{"compound": "hcp ruthenium", "space_group": "P6₃/mmc, #194", "system": "+3.38% shear, axes [1-100] and [0001]", "method": "PBEsol", "density of states within about 0.2 eV of the Fermi energy [states/eV per atom]": 0.800, "mean carrier speed at the Fermi energy [10⁵ m/s]": 6.531, "energy difference ΔE with respect to the unstrained lattice [meV/atom]": 9.942, "τ [GPa]": 7.023}
{"compound": "C15b Laves phase MgCu₄Sn", "system": "-1.5% uniaxial strain parallel to [001]", "method": "PBEsol", "density of states within about 0.2 eV of the Fermi energy [states/eV per atom]": 0.149, "energy difference ΔE with respect to the unstrained lattice [meV/atom]": 1.461, "longitudinal stress in uniaxial tension (+) or compression (−) [GPa]": -2.104}
{"compound": "CaRuPb2O6", "space_group": "R-3", "system": "+4.5% uniaxial strain along [1-100]", "method": "LDA", "density of states within about 0.2 eV of the Fermi energy [states/eV per atom]": 0.518, "spin polarisation in the vicinity of the Fermi level [%]": 16.07, "largest on-site spin moment [Bohr magnetons]": 0.643}
{"compound": "orthorhombic MoIr₂Co", "space_group": "Ama2, #40", "system": "+2% uniaxial strain parallel to [100]", "method": "PBEsol", "density of states within about 0.2 eV of the Fermi energy [states/eV per atom]": 0.766, "spin polarisation in the vicinity of the Fermi level [%]": 3.39, "largest on-site spin moment [Bohr magnetons]": 0.392, "energy difference ΔE with respect to the unstrained lattice [meV/atom]": 8.256, "longitudinal stress in uniaxial tension (+) or compression (−) [GPa]": 9.736}
{"compound": "rhombohedral Au₂Pb₅", "space_group": "R-3m, #166", "system": "pressure: 0.5 GPa", "method": "HSE06", "density of states within about 0.2 eV of the Fermi energy [states/eV per atom]": 0.425}
{"compound": "Pb2FeTaO6", "space_group": "P4/mmm", "system": "-3.6% biaxial strain in the (110) plane", "method": "r²SCAN", "remark": "not the ground state", "density of states within about 0.2 eV of the Fermi energy [states/eV per atom]": 0.089, "spin polarisation in the vicinity of the Fermi level [%]": -47.13, "largest on-site spin moment [Bohr magnetons]": 4.058, "energy difference ΔE with respect to the unstrained lattice [meV/atom]": 35.83, "average in-plane stress (σ_xx + σ_yy)/2 (tensile > 0) [GPa]": -12.78, "experiment": "unstrained Pb2FeTaO6 (alloy, R3m): ordered moment = 3.08 μB (for Fe, 10 K, neutron powder diffraction)"}
{"compound": "Heusler TiRu₂Al", "space_group": "Fm-3m, #225", "method": "rVV10", "density of states within about 0.2 eV of the Fermi energy [states/eV per atom]": 0.952, "mean carrier speed at the Fermi energy [10⁵ m/s]": 3.245, "Hill shear modulus [GPa]": 91.92, "polycrystalline Young's modulus (Hill) [GPa]": 240.1, "c11 [GPa]": 326.1, "c12 [GPa]": 146.2}
{"compound": "tetragonal Mo₃Si₂", "space_group": "P4/mbm, #127", "method": "HSE06", "density of states within about 0.2 eV of the Fermi energy [states/eV per atom]": 0.477, "Hill shear modulus [GPa]": 100.2, "polycrystalline Young's modulus (Hill) [GPa]": 265.6, "c11 [GPa]": 352.6, "c12 [GPa]": 242.8, "c13 [GPa]": 189.6}
{"compound": "Cu2Se3", "space_group": "Cmcm", "system": "+2.4% biaxial strain in the (010) plane, other dimensions held", "method": "mBEEF", "density of states within about 0.2 eV of the Fermi energy [states/eV per atom]": 0.506}
{"compound": "V3Te4", "space_group": "C2/m", "system": "+3% shear strain between [100] and [010]", "method": "r²SCAN", "density of states within about 0.2 eV of the Fermi energy [states/eV per atom]": 0.545, "spin polarisation in the vicinity of the Fermi level [%]": 17.25, "largest on-site spin moment [Bohr magnetons]": 2.229}
{"compound": "tetragonal AgIn₃N₂Se₂", "space_group": "P-4m2, #115", "method": "r²SCAN", "density of states within about 0.2 eV of the Fermi energy [states/eV per atom]": 0.139}
{"compound": "rhombohedral Ga₃Al₂N₄P", "space_group": "R3m, #160", "system": "pressure: 6 GPa", "method": "r²SCAN", "density of states within about 0.2 eV of the Fermi energy [states/eV per atom]": 0.063}